Calculated properties

At the DFT-r2SCAN level, a substitutional zinc impurity at the aluminum site (site 3 of 3) in ordered In0.5Al0.5As0.5Sb0.5 [P3m1, trigonal] (1 out of 9) shows a lattice constant a of 4.301 Å, a lattice constant c of 21.48 Å, a mean distance from the doped site to its 4 nearest neighbours of 2.583 Å and a change in volume per atom of -0.736 %. At the DFT-PBEsol level, a substitutional arsenic impurity at the germanium site (next to 3 Ge and 1 Si) in Ge2Si [P3m1, trigonal] (+4.5% biaxial strain in the (0001) plane (cubic {111}), 6.25% As substitution) shows a lattice constant a of 4.138 Å, a lattice constant c of 9.466 Å, a mean distance from the doped site to its 4 nearest neighbours of 2.528 Å and a change in volume per atom of -0.519 %. According to DFT-PBEsol, Cu substituting for Pd in PdSe2 [Pa-3] (1 in 8) has a lattice constant a of 6.137 Å, a mean distance from the doped site to its 6 nearest neighbours of 2.546 Å and a change in volume per atom of -0.664 %. At the DFT-PBE level, a substitutional antimony impurity at the bismuth site (next to 2 Li and 9 Na) in ordered Na1.5Li1.5Bi [P-6m2, hexagonal] (1 out of 6) shows a lattice constant a of 5.164 Å, a lattice constant c of 9.195 Å, a mean distance from the doped site to its 11 nearest neighbours of 3.185 Å and a change in volume per atom of -1.162 %. At the DFT (LDA) level, Si2CGe [Pmn21, orthorhombic] shows a lattice constant a of 3.363 Å, a lattice constant b of 7.118 Å, a lattice constant c of 4.838 Å, a density of 4.037 g/cm³, a mean distance to the nearest neighbour of 2.005 Å and a shortest distance between two atoms of 1.899 Å. At the DFT-PBE level, O substituting for N (site 3 of 6) in Hf2TiNb3N6 [P3m1] (4.17% O) shows a lattice constant a of 3.029 Å, a lattice constant c of 16.48 Å, a mean distance from the doped site to its 6 nearest neighbours of 2.273 Å and a change in volume per atom of 0.206 %. At the rev-vdW-DF2 level, a substitutional chlorine impurity at the selenium site in MoSeTe [P-6m2, hexagonal] (1 out of 8) shows a lattice constant a of 3.424 Å, a lattice constant c of 13.48 Å, a mean distance from the doped site to its 3 nearest neighbours of 2.545 Å and a change in volume per atom of 0.049 %. According to DFT-PBE, a substitutional iron impurity at the molybdenum site in MoCoAl2 [P4/mmm, tetragonal] (1 out of 8) has a lattice constant a of 2.804 Å, a lattice constant c of 6.790 Å, a mean distance from the doped site to its 12 nearest neighbours of 2.747 Å and a change in volume per atom of -0.879 %. According to rev-vdW-DF2, a substitutional chlorine impurity at the selenium site (next to 3 Nb) in NbMoSe4 [P-6m2, hexagonal] (1 out of 16) has a lattice constant a of 3.370 Å, a lattice constant c of 12.78 Å, a mean distance from the doped site to its 3 nearest neighbours of 2.568 Å and a change in volume per atom of 0.024 %. According to DFT-PBE, zirconium silicon sulfide (ZrSiS) [P4/nmm, tetragonal] has a lattice constant a of 3.558 Å and a lattice constant c of 8.127 Å. Measurements on it find a = 3.545, c = 8.058 Å (tetragonal PbFCl type, single crystal, 293 K, single-crystal X-ray diffraction). At the DFT-PBEsol level, a substitutional tantalum impurity at the niobium site in β-niobium subnitride [P-31m, trigonal] (with 16.7% tantalum) shows a lattice constant a of 5.261 Å, a lattice constant c of 4.945 Å, a mean distance from the doped site to its 3 nearest neighbours of 2.138 Å and a change in volume per atom of -0.069 %. At the DFT-r2SCAN level, Au substituting for Pt in Ti2Pt2GeSi [P-4m2] (1 in 16) shows a lattice constant a of 4.181 Å, a lattice constant c of 5.918 Å, a mean distance from the doped site to its 8 nearest neighbours of 2.604 Å and a change in volume per atom of 0.369 %. At the DFT-r2SCAN level, a substitutional phosphorus impurity at the carbon site in B1 vanadium(IV) carbide (1 out of 16) shows a lattice constant a of 4.196 Å, a mean distance from the doped site to its 6 nearest neighbours of 2.282 Å and a change in volume per atom of 3.482 %. At the PBE+D3(BJ) level, S substituting for Se (site 1 of 7) in WMo3Se7Te [P1] (1 in 14) shows a lattice constant a of 3.297 Å, a lattice constant b of 5.706 Å, a lattice constant c of 13.29 Å, a mean distance from the doped site to its 3 nearest neighbours of 2.409 Å and a change in volume per atom of -0.728 %. At the DFT-PBE level, a substitutional tantalum impurity at the niobium site (site 1 of 2) in NbTiSiGe [Pmmm, orthorhombic] (with 12.5% tantalum) shows a lattice constant a of 3.614 Å, a lattice constant b of 4.663 Å, a lattice constant c of 7.577 Å, a mean distance from the doped site to its 12 nearest neighbours of 2.859 Å and a change in volume per atom of -0.005 %. According to DFT-PBEsol, a substitutional sodium impurity at the lithium site in lithium metaaluminate (LiAlO2) [P41212, tetragonal] (1 out of 8) has a lattice constant a of 5.203 Å, a lattice constant c of 6.368 Å, a mean distance from the doped site to its 4 nearest neighbours of 2.197 Å and a change in volume per atom of 2.799 %. According to DFT-PBEsol, Mo2GaC MAX phase [P63/mmc] has a lattice constant a of 3.030 Å and a lattice constant c of 13.08 Å. Measurements on it find a = 3.01, c = 13.18 Å (powder). According to DFT-PBEsol, a substitutional iridium impurity at the niobium site (site 1 of 2) in magnesium metaniobate (MgNb2O6) [P-421m, tetragonal] (1 out of 8) has a lattice constant a of 4.694 Å, a lattice constant c of 9.325 Å, a mean distance from the doped site to its 6 nearest neighbours of 1.965 Å and a change in volume per atom of -0.657 %. At the PBE+D3(BJ) level, ordered GaTe0.75S0.25 [P3m1, trigonal] shows a lattice constant a of 3.976 Å and a lattice constant c of 16.36 Å. At the DFT-r2SCAN level, a substitutional nitrogen impurity at the carbon site in TiMoC2 [R-3m, rhombohedral] (1 out of 14) shows a lattice constant a of 3.056 Å, a lattice constant c of 15.12 Å, a mean distance from the doped site to its 6 nearest neighbours of 2.221 Å and a change in volume per atom of -0.105 %. At the DFT-PBEsol level, Ni substituting for Cu in RuCu2Al6 [P-3m1] (1 in 8) shows a lattice constant a of 4.022 Å, a lattice constant c of 10.25 Å, a mean distance from the doped site to its 8 nearest neighbours of 2.437 Å and a change in volume per atom of -0.533 %. At the DFT-PBEsol level, Sc3InN4 [R-3m] shows a lattice constant a of 3.203 Å, a lattice constant c of 31.05 Å, a density of 5.520 g/cm³, a mean distance to the nearest neighbour of 2.243 Å and a shortest distance between two atoms of 2.223 Å. According to DFT-PBEsol, a substitutional iodine impurity at the tellurium site (site 2 of 3) in ordered Cd0.75Hg0.25S0.25Te0.75 [Pm, monoclinic] (1 out of 12) has a lattice constant a of 7.350 Å, a lattice constant b of 4.532 Å, a lattice constant c of 7.746 Å, a mean distance from the doped site to its 4 nearest neighbours of 3.024 Å and a change in volume per atom of 1.328 %. At the DFT-PBE level, a sheet of ordered Sn0.5Ge0.5Te shows a lattice constant a of 4.388 Å, a lattice constant b of 4.599 Å, a mean distance to the nearest neighbour of 2.824 Å, a height between the outermost atoms of 3.055 Å and a mean distance from Te to its 3 nearest neighbours of 2.927 Å. According to DFT-PBEsol, HgB2CSi [Pmn21, orthorhombic] has a lattice constant a of 2.906 Å, a lattice constant b of 11.75 Å, a lattice constant c of 3.942 Å, a density of 6.469 g/cm³, a mean distance to the nearest neighbour of 1.891 Å and a mean distance from Hg to its 2 nearest neighbours of 2.181 Å. According to DFT-PBEsol, Zr2GeSiO8 [I-4] has a lattice constant a of 4.805 Å, a lattice constant c of 10.50 Å, a density of 5.631 g/cm³, a mean distance to the nearest neighbour of 1.790 Å and a mean distance from Zr to its 8 nearest neighbours of 2.200 Å. According to DFT (LDA), a substitutional tantalum impurity at the titanium site in ordered Zr0.5Ti0.5O2 [I-4m2, tetragonal] ((001)-oriented, in-plane biaxial strain of -1%, 1 of 5 sites doped) has a lattice constant a of 3.822 Å, a lattice constant c of 10.28 Å, a mean distance from the doped site to its 6 nearest neighbours of 1.973 Å and a change in volume per atom of 1.073 %. According to DFT-r2SCAN, lithium iodate (LiIO3) [P3, trigonal] has a lattice constant a of 5.459 Å and a lattice constant c of 5.103 Å. At the DFT-PBEsol level, dialuminum triselenide (Al2Se3) [Cc, monoclinic] shows a lattice constant a of 11.67 Å, a lattice constant b of 6.702 Å and a lattice constant c of 7.327 Å. At the DFT-PBEsol level, ordered Sn0.25Si0.25Ge0.5 [P63mc, hexagonal] (+0.8% biaxial strain in the (0001) plane, indexed on the ordered cell) shows a lattice constant a of 4.156 Å and a lattice constant c of 13.50 Å. According to DFT-PBE, GeSi2 [C2/m, monoclinic] has a lattice constant a of 14.61 Å, a lattice constant b of 3.921 Å, a lattice constant c of 9.375 Å, a density of 3.314 g/cm³, a mean distance to the nearest neighbour of 2.387 Å and a β of the conventional cell of 106.0 °. According to DFT-r2SCAN, V substituting for W in C15 HfW2 [Fd-3m] (1 in 16) has a lattice constant a of 7.567 Å, a mean distance from the doped site to its 6 nearest neighbours of 2.649 Å and a change in volume per atom of -0.751 %.